Computed values

## EuFe5 [No. 191]
PBEsol+SOC results
magnetization M: 2.6 μ_B/atom

## Ga2Al4N3P3 [No. 8], under biaxial strain of -1% in the (100) plane
HSE results
longest Al bond length in the first coordination shell: 1.989 angstrom
relative change in the (100) interplanar spacing: 0.723 %

## IrNi5 [No. 189], under biaxial strain of +1.5% in the (0001) plane
GGA-PBEsol results
remark: doubtful
magnetocrystalline anisotropy per atom (positive favours an easy axis over an easy plane): 0.171 meV/atom
magnetocrystalline anisotropy constant K (K > 0 for an easy axis): 2.419 MJ/m³
atomic orbital magnetic moment (most magnetic element): 0.034 μB

## TiMnCo4Si2 [No. 129]
r²SCAN results
density of states N(E) averaged over approximately EF ± 0.4 eV: 0.257 states/eV per atom
spin polarization near the Fermi level: 97.57 %
largest atomic spin magnetic moment: 3.280 μB

## AgNiIn2 [No. 156], under 12 GPa
r²SCAN results
cell volume per atom: 17 Å³ per atom

## Cd2HgS2Te [Cm], at 3 GPa
HSE results
calculated direct band gap: 1.027 eV

## Ti5WMn4 [P4/mmm], at 8 GPa
r²SCAN results
density of states N(E) averaged over approximately EF ± 0.2 eV: 1.042 states/eV per atom

## BaRuO3 [No. 186], under biaxial strain of -1.5% in the (10-10) plane
SOGGA results
density of states N(E) averaged over approximately EF ± 0.2 eV: 0.732 states/eV per atom

## Ca2LuNi7P3 [No. 119]
GGA-PBEsol results
remark: without LO-TO splitting
highest optical phonon frequency at Γ: 420 cm⁻¹

## moissanite-6H (SiC), P63mc configuration 1 prior to optimization
optB88-vdW results
remark: doubtful: it includes the strain energy of another functional's geometry
enthalpy of formation: -0.3 eV atom⁻¹
measured: formation enthalpy -65.2 kJ/mol (6H, 298 K)

## CaCrF6 [R-3]
HSE results
remark: doubtful: it relaxed to a cell whose proportions differ from the given one's by over 8%
bulk elastic modulus: 7 GPa

## Co5Fe3 [No. 65]
GGA-PBEsol results
remark: without LO-TO splitting
highest optical phonon frequency at Γ: 314 cm⁻¹

## Mn2NbB4 [No. 71]
DFT-LDA results
magnetization M: 0.5 μ_B/atom

## Ir3PdNi4 [No. 25], lattice parameters set to Co3PdNi4 values
optPBE-vdW results
calculated band gap: 0.0 eV

## Ti3MoN4 [No. 166]
MACE-MPA-0 (machine-learned potential) results
C44: 168.6 GPa
Poisson's ratio (Voigt–Reuss–Hill average): 0.289
polycrystalline longitudinal elastic wave velocity vl: 8.207 km/s
polycrystalline shear wave velocity: 4.468 km/s
Debye temperature derived from elastic moduli: 694.2 K

## hexagonal La2O2S, under biaxial strain of +4.5% in the (0001) plane
r²SCAN results
cell volume per atom: 21 Å³ per atom
measured: unstrained La2O2S (P-3m1): volume 19.70 Å³/atom (diffraction)